Computed values

rutile GeO₂ in P4₂/mnm, No. 136, ε_biax = -0.5% in the (001) plane; DFT (r2SCAN); V/N: 9.3 Å3/atom [experimental value: unstrained GeO2 (P42/mnm): volume = 9.22 Å³/atom (diffraction)]